DFT results

crystal & space group & case & method & remark & maximum zone-center phonon frequency (no LO-TO splitting) [cm-1] & experiment \\
\hline
orthorhombic HfLuNO$_2$ & Pmma & - & MACE-MPA-0 (machine-learned potential) & without LO-TO splitting & 989 & - \\
cubic Laves phase Zn$_2$Zr & - & 5 GPa & MACE-MPA-0 (machine-learned potential) & without LO-TO splitting & 237 & - \\
Sr2ZrTiO6 & Pmna & - & SevenNet-l3i5 (machine-learned potential) & without LO-TO splitting & 843 & - \\
rhombohedral Al$_2$S$_3$ & R$\bar{3}$ & same cell size and shape as Cr$_2$S$_3$ & DFT-PBE & without LO-TO splitting & 468 & - \\
trigonal Fe$_2$Mn & P$\bar{3}$m1 & - & DFT-r2SCAN & without LO-TO splitting & 296 & - \\
orthorhombic HfSi & Cmmm & - & RPBE & without LO-TO splitting & 304 & - \\
K$_{3}$RbCr$_{2}$O$_{8}$ & P-3m1, No. 164 & - & PET-OMat-S+D3(BJ) (machine-learned potential) & without LO-TO splitting & 947 & - \\
cubic TiAs & Fm$\bar{3}$m & same cell size and shape as ZrAs & DFT (LDA) & without LO-TO splitting & 197 & - \\
Sn3SSeTe & I4mm & - & PET-OMat-S (machine-learned potential) & without LO-TO splitting & 183 & - \\
Pt3Pd3GeSi2 & P-62m & - & PET-OMat-S (machine-learned potential) & without LO-TO splitting & 389 & - \\
tetragonal Pb$_2$LuAsSe$_6$ & P4/mmm & - & SevenNet-0 (machine-learned potential) & without LO-TO splitting & 223 & - \\
tetragonal Mg$_3$Pb$_3$S$_2$Se$_4$ & P4mm & - & PET-MAD-S 1.6 (machine-learned potential) & without LO-TO splitting & 353 & - \\
tetragonal PbSrBa$_2$O & P4/mmm & biaxial ε$_∥$ = +2.4%, (001) plane & PET-MAD-S 1.6 (machine-learned potential) & without LO-TO splitting & 206 & - \\
trigonal TiHfS$_4$ & P$\bar{3}$m1 & biaxial ε$_∥$ = -1%, (0001) plane & PBE+D3(BJ) & without LO-TO splitting & 367 & - \\
tetragonal GaBP$_2$ & P$\bar{4}$m2 & - & DFT-r2SCAN & without LO-TO splitting & 683 & - \\
B8 AlP & - & biaxial ε$_∥$ = +0.5%, (0001) plane & DFT-PBE & without LO-TO splitting & 437 & - \\
β-GaN & - & biaxial ε$_∥$ = +2.4%, (110) plane & GFN1-xTB (tight binding) & without LO-TO splitting & 400 & unstrained GaN (F-43m): highest zone-centre phonon = 552 cm⁻¹ \\
Al$_2$SeS & - & isolated sheet & DFT-PBEsol & without LO-TO splitting & 475 & - \\
SrCaSn2O6 & P4/mmm & - & SevenNet-l3i5+D3(BJ) (machine-learned potential) & without LO-TO splitting & 787 & - \\
orthorhombic SiGe & Imm2 & biaxial ε$_∥$ = +2%, (001) plane & GFN1-xTB (tight binding) & without LO-TO splitting & 409 & Si0.5Ge0.5 (diamond-type random alloy, Fd-3m): highest zone-centre phonon = 490 cm⁻¹ (film, 300 K, Raman scattering) \\
tetragonal AgTi$_2$ & I4/mmm & +3% [110] uniaxial strain & DFT-r2SCAN & without LO-TO splitting & 296 & - \\
WGe2 & I4/mmm & at 3 GPa & DFT-PBEsol & without LO-TO splitting & 279 & - \\
AlNbO4 & P21 & - & DFT-PBEsol & without LO-TO splitting & 821 & - \\
trigonal Ca$_2$AsCl & P3m1 & - & DFT-PBEsol & without LO-TO splitting & 250 & - \\
monoclinic In$_2$GeSiO$_7$ & Cm & - & SevenNet-0+D3(BJ) (machine-learned potential) & without LO-TO splitting & 1047 & - \\
hcp Pd & P6$_3$/mmc & - & DFT-PBEsol & without LO-TO splitting & 224 & - \\
AlN & F-43m & - & DFT-r2SCAN & without LO-TO splitting & 664 & AlN (F-43m): highest zone-centre phonon = 646 cm⁻¹ (film, infrared spectroscopic ellipsometry) \\
rhombohedral AlYPAs & R3m & same cell size and shape as InAlPAs & DFT-PBE & without LO-TO splitting & 365 & - \\
hexagonal ZnTe & P6$_2$22 & - & Stillinger-Weber (force field) & doubtful: it relaxed to a cell whose proportions differ from the given one's by over 8%; without LO-TO splitting & 237 & ZnTe (zinc blende, F-43m): highest zone-centre phonon = 177 cm⁻¹ (single crystal, 300 K, off-resonance Raman) \\
BeZnSe2 & P3m1 & +3% shear strain between [0001] and [11-20] & revPBE & doubtful; without LO-TO splitting & 698 & - \\
rhombohedral Al$_3$ScZn$_2$O$_8$ & R$\bar{3}$m & - & SevenNet-0 (machine-learned potential) & without LO-TO splitting & 691 & - \\
monoclinic Ni$_3$Co$_5$Fe$_8$ & P2/m & - & EAM (force field) & doubtful: it relaxed to a cell whose proportions differ from the given one's by over 8%; without LO-TO splitting & 302 & - \\